DFT-HSE06 run on HfSiO4 in I41/amd finished: theoretical smallest direct gap = 7.136 eV
B3LYP run on 3R-MoTe2, (0001) plane strained biaxially by +3% finished: theoretical smallest direct gap = 1.704 eV; vs experiment: MoTe2 (P63/mmc): smallest direct gap = 1.06 eV (roughly, as the A exciton's energy, at an unstated temperature, by spectroscopic ellipsometry, on exfoliated multilayer flakes)
PBE0 run on GaSb3Se3Te3 in Pm, keeping the InSb3Se3Te3 lattice finished: theoretical smallest direct gap = 1.552 eV
r2SCAN0 run on GeSnO3 in R-3, keeping the CdSnO3 lattice finished: theoretical smallest direct gap = 2.984 eV
HISS run on intermetallic VMnAl2 in F-43m, ε = -3% along [110], all other strain components zero (remark: doubtful: the gap is so narrow that the bands may be crossed or inverted) finished: theoretical smallest direct gap = 0.613 eV
DFT-PBEsol run on cubic KTaO3, uniaxial strain ε = +2% along [111] finished: theoretical smallest direct gap = 2.661 eV; vs experiment: unstrained KTaO3 (Pm-3m): smallest direct gap = 4.15 eV (295 K, spectroscopic ellipsometry)
DFT (LDA) run on magnesium zinc oxide (Mg3ZnO4) in Cmmm finished: theoretical smallest direct gap = 3.462 eV
DFT-PBEsol run on AlPS4 in I-4, (001) plane strained biaxially by -3% finished: theoretical smallest direct gap = 2.494 eV
DD-r2SCANH run on rubidium magnesium chloride (RbMgCl3) in Pm-3m, +1% biaxial strain parallel to (110), zero out-of-plane strain finished: theoretical smallest direct gap = 8.174 eV
HSE06+D3(BJ) run on SrCdAsI in R-3m, -2% biaxial strain in the (0001) plane finished: theoretical smallest direct gap = 1.840 eV, energy relative to the unstrained cell = 6.500 meV/atom, mean in-plane stress, positive in tension = -1.752 GPa
DFT-HSE06 run on baddeleyite TiO2 finished: theoretical smallest direct gap = 4.045 eV; vs experiment: TiO2 (anatase, I41/amd): smallest direct gap = 3.98 eV (experiment quoted from earlier work)
DD-PBE0 run on cesium indium ruthenium hydride (CsInRuH6) in P312 finished: theoretical smallest direct gap = 4.000 eV